crystal  symmetry  system  functional  remark  result  experiment
orthorhombic PtSi  Pnma  -2% uniaxial strain along [001]  r²SCAN  -  a-axis length 5.645 Å; lattice parameter b 3.646 Å; cell parameter along the c axis 5.824 Å; density 12.37 g/cm³; mean nearest-neighbour (NN) spacing 2.413 Å; minimum distance from Si to its nearest neighbors 2.413 Å  PtSi (Pnma): a = 5.595, b = 3.603, c = 5.932 Å (diffraction, on the paper's own axes); unstrained PtSi (MnP type, Pnma): density = 12.394 g/cm³ (X-ray density)
ZrPd2Zn3  P4mm  -  mBEEF  -  N(E) within ~0.2 eV of EF 0.576 states/eV per atom  -
ZrAgCu4  F-43m  -  PET-OMat-S (machine-learned potential)  -  average volume per atom 14.2 Å³ per atom  -
Sn2C9Si  P3m1  -  PBEsol  -  ΔHf 1.04 eV/atom  -
Ti4C2GeAl  P-6m2  -  PBEsol  -  N(E) within ~0.2 eV of EF 0.384 states/eV per atom; shear modulus (VRH average) 119.8 GPa; polycrystalline Young's modulus (Hill) 286.1 GPa; single-crystal elastic constant C11 315.0 GPa; single-crystal elastic constant C12 76.15 GPa; single-crystal elastic constant C13 80.92 GPa  -
GaAl2P3  P3m1  at 1.5 GPa  PET-MAD-S 1.6 (machine-learned potential)  -  lattice thermal conductivity (κxx + κyy + κzz)/3 at room temperature 54.11 W m⁻¹ K⁻¹; lattice thermal conductivity perpendicular to the c axis at room temperature 61.23 W m⁻¹ K⁻¹; lattice thermal conductivity parallel to c (300 K) 39.88 W m⁻¹ K⁻¹; directionally averaged lattice thermal conductivity at room temperature without isotope scattering 55.49 W m⁻¹ K⁻¹  -
K2SeI4  I4/mmm  -  WC  -  conduction-band effective mass 0.48 mₑ  -
TiP-type ZrAs  -  started as P63/mmc  PBEsol  -  a-axis length 3.782 Å; cell parameter along the c axis 12.83 Å; density 6.946 g/cm³; mean nearest-neighbour (NN) spacing 2.678 Å; shortest Zr nearest-neighbor distance 2.645 Å  a = 3.8, c = 12.87 Å (hexagonal)
AgPdO2  Pmmm  -  HSE06  doubtful: it includes the strain energy of another functional's geometry  ΔHf -0.22 eV/atom  -
SrPtAl2  R-3m  -  rVV10  -  N(E) within ~0.2 eV of EF 0.727 states/eV per atom; mean magnitude of the group velocity on the Fermi surface 4.136 10⁵ m/s  -
TiRuGe  P6_3/mmc  -  PET-OMAD-S (machine-learned potential)  -  lowest optical phonon frequency at Γ (imaginary shown as negative) -117.3 1/cm  -
Sr2LaNi  P4mm  -  PBEsol  -  intrinsic resistivity at 300 K 92.2 micro-ohm cm  -
Rh4Pt  I4/m  -  HSE06  -  average volume per atom 13.8 Å³ per atom  -
Hf3PbO8  Immm  -2% biaxial strain in the (001) plane  PBEsol  -  εs 24.9  -
CrMoPt8  P4/m  -  AM05  -  average volume per atom 14.6 Å³ per atom  -
BaGa2S2Se2  Cccm  on the lattice of BaAl2S2Se2  AK13  -  calculated min. direct gap 3.208 eV  -